Experimentally, Gd2C (R-3m) has a saturation moment per atom of 5.2 μB (anti-CdCl2-type layered rhombohedral, single crystal, 2 K, vibrating sample magnetometry). When digadolinium carbide (R-3m) is calculated with hybrid DFT (HSE06), the net magnetization is 5.13 μB/atom. We ran r²SCAN+D3(BJ) on C10H12P2O4 (P-1) (at 0.5 GPa) and found that its hole effective mass m_h* harmonically averaged over directions is 1.937 m_e.